How well do first-principles methods describe C8H4F4N2O (P-1)?

Volume. Experiment gives 11.01 Å³/atom (296 K, diffraction). Calculations give 9.98 Å³/atom with r²SCAN+rVV10.